{"compound": "Cu3P2V", "space_group": "P42/mcm, no. 132", "method": "r2SCAN+rVV10", "calculated band gap [eV]": 0.00}
{"compound": "Rb2SSe2Ti", "space_group": "P-1, no. 2", "method": "HSE06", "calculated band gap [eV]": 2.20}
{"compound": "PtSrZn4", "space_group": "P-6m2, no. 187", "method": "r²SCAN", "calculated band gap [eV]": 0.00}
{"compound": "ordered Ag3AuTe1.5S0.5", "space_group": "C2, no. 5", "method": "HSE06", "calculated band gap [eV]": 0.64}
{"compound": "K2Cu2TiTe4", "space_group": "P42/mcm", "method": "HSE06", "calculated band gap [eV]": 1.45}
{"compound": "Ge3Zr5", "space_group": "I4/mcm, no. 140", "method": "r²SCAN", "calculated band gap [eV]": 0.00, "expt.": "Ge3Zr5 (P63/mcm): band gap 0 eV (metallic, no gap)"}
{"compound": "Fe4Si2Y", "space_group": "Pnnm, no. 58", "method": "PBEsol", "calculated band gap [eV]": 0.00}
{"compound": "BNaO4Si", "space_group": "P63, no. 173", "method": "evGW0", "calculated band gap [eV]": 9.56}
{"compound": "Cl2CrH12IN4", "space_group": "C2/m, no. 12", "method": "HSE06", "calculated band gap [eV]": 4.17}
{"compound": "As5Mo3", "space_group": "P-6m2, no. 187", "method": "r2SCAN+rVV10", "calculated band gap [eV]": 0.00}
{"compound": "Mn2NNaS", "space_group": "P4mm, no. 99", "method": "HSE06", "calculated band gap [eV]": 1.57}
{"compound": "BaGeTe4Tl2", "space_group": "I-42m, no. 121", "method": "HSE06", "calculated band gap [eV]": 0.81}
{"compound": "CoIrMnSi", "space_group": "F-43m, no. 216", "method": "r²SCAN", "calculated band gap [eV]": 0.00}
{"compound": "BaSnSb2S6", "space_group": "C2/c", "method": "r²SCAN", "calculated band gap [eV]": 2.36}
{"compound": "CsRb3CaCr3Br6Cl6", "space_group": "R-3", "method": "r2SCAN+rVV10", "calculated band gap [eV]": 0.36}
{"compound": "scandium orthoaluminate perovskite", "space_group": "Pnma, no. 62", "method": "HSE06", "calculated band gap [eV]": 4.59}
{"compound": "Cu8Cr4Ge7O24", "space_group": "P2/m", "method": "HSE06", "calculated band gap [eV]": 1.79}
{"compound": "As2S3Sc4", "space_group": "P21/m, no. 11", "method": "r2SCAN+rVV10", "calculated band gap [eV]": 0.00}
{"compound": "N2O6Ti", "space_group": "P-1, no. 2", "method": "r2SCAN+U+rVV10", "calculated band gap [eV]": 2.86}
{"compound": "NiO6Sb3", "space_group": "Pbam, no. 55", "method": "r2SCAN+U+rVV10", "calculated band gap [eV]": 2.57}
{"compound": "Fe3GaO6", "space_group": "Cm, no. 8", "method": "r2SCAN+U", "calculated band gap [eV]": 2.20}
{"compound": "Ca3HfO5", "space_group": "Pmma, no. 51", "system": "spin-restricted", "method": "r²SCAN", "calculated band gap [eV]": 3.98}
{"compound": "Pr5As2O10Cl", "space_group": "C2/m", "method": "HSE06", "remark": "4f levels left out", "calculated band gap [eV]": 4.45}
{"compound": "NbO2F (niobium dioxide fluoride)", "space_group": "P42/m, no. 84", "method": "DD-RSH-CAM with spin-orbit coupling", "calculated band gap [eV]": 6.48, "expt.": "NbO2F (alloy, Pm-3m): band gap 3.2 eV"}
{"compound": "BBe4P", "space_group": "I41/amd, no. 141", "method": "HSE06", "calculated band gap [eV]": 0.13}
{"compound": "C3Nb3Sb", "space_group": "Cm, no. 8", "method": "r²SCAN", "calculated band gap [eV]": 0.00}
{"compound": "Fe2Ga2Te5", "space_group": "P4, no. 75", "method": "r2SCAN+rVV10", "calculated band gap [eV]": 0.21}
{"compound": "AlAs4CuSn2", "space_group": "I-4, no. 82", "method": "HSE06 with spin-orbit coupling", "calculated band gap [eV]": 0.51}
{"compound": "Li2CaCrC2H2", "space_group": "Cmcm, no. 63", "method": "r²SCAN", "calculated band gap [eV]": 0.00}
{"compound": "As2BaGaLiO5Sc2Sr2", "space_group": "Imma, no. 74", "method": "HSE06", "calculated band gap [eV]": 2.12}
{"compound": "Ba3Cu2Ga", "space_group": "P63/mmc", "method": "r²SCAN", "calculated band gap [eV]": 0.00}
{"compound": "Rh2RuTe6", "space_group": "Pbca", "method": "r2SCAN+rVV10", "calculated band gap [eV]": 0.00}